Computed values

* KMgSO4F [P6_3]: r2SCAN calculated band gap 6.3 eV
* BaAl2O7B2 [R32]: HSE06 calculated band gap 6.4 eV [expt.: optical gap = 6.19 eV]
* ordered Mg0.2Cd0.8Se [I-4], start: r²SCAN: GW (G₀W₀@r2SCAN) calculated band gap 2.3 eV
* InLiS2 [Pmc2_1]: DD-r2SCANH with spin-orbit coupling calculated band gap 3.9 eV [expt.: InLiS2 (Pna21): band gap = 3.54 eV (single crystal)]
* MgSbO4B [Pnma]: r2SCAN+rVV10 calculated band gap 3.9 eV
* RhAgCs2Cl6 [Fm-3m]: r2SCAN+rVV10 calculated band gap 1.0 eV
* CrLiF4 [Cmmm]: r2SCAN+U calculated band gap 3.2 eV
* Tl2I3O9 [P-1]: r2SCAN+rVV10 calculated band gap 2.2 eV
* SnI2 [Pmmn]: HSE06 calculated band gap 1.8 eV [expt.: SnI2 (C2/m): band gap = 2.4 eV]
* ordered Ba0.125Ca0.875BrF [Cmm2]: vdW-DF3-opt2 calculated band gap 4.9 eV
* AuRbTe [Pmma]: HSE06 calculated band gap 1.9 eV
* chalcostibite CuSbS2: r2SCAN+D4 calculated band gap 1.0 eV [expt.: optical gap = 1.4 eV (taken as an indirect edge, at an unstated temperature, by diffuse reflectance, on a powder)]
* TlOCl [R-3m]: an optimally tuned hybrid with spin-orbit coupling calculated band gap 2.5 eV
* CsBr2Cl [Pmn21]: DD-r2SCANH with spin-orbit coupling calculated band gap 4.7 eV
* CsCaLu(CN2)F4 [Pnma]: HSE06 calculated band gap 5.3 eV
* KI3Br3 [P1]: HSE06 calculated band gap 2.4 eV
* AgGe2As3 [Cmc2_1]: r2SCAN+D4 calculated band gap 0.2 eV
* CaTiF6 [Fm-3m]: HSE06 calculated band gap 7.1 eV
* WGeSi [I4mm]: r2SCAN calculated band gap 0.0 eV
* BaCsSb [Pnma]: G0W0 with spin-orbit coupling calculated band gap 2.2 eV
* CdNO3Cl [Pna2_1]: r2SCAN+rVV10 calculated band gap 4.0 eV
* Na3BiMg2O6 [C2/m]: HSE06 calculated band gap 3.6 eV
* PbGeS2 [Pmc21]: HSE06 calculated band gap 1.5 eV
* Li2LaO3H [P2_1/m]: an optimally tuned hybrid with spin-orbit coupling calculated band gap 6.0 eV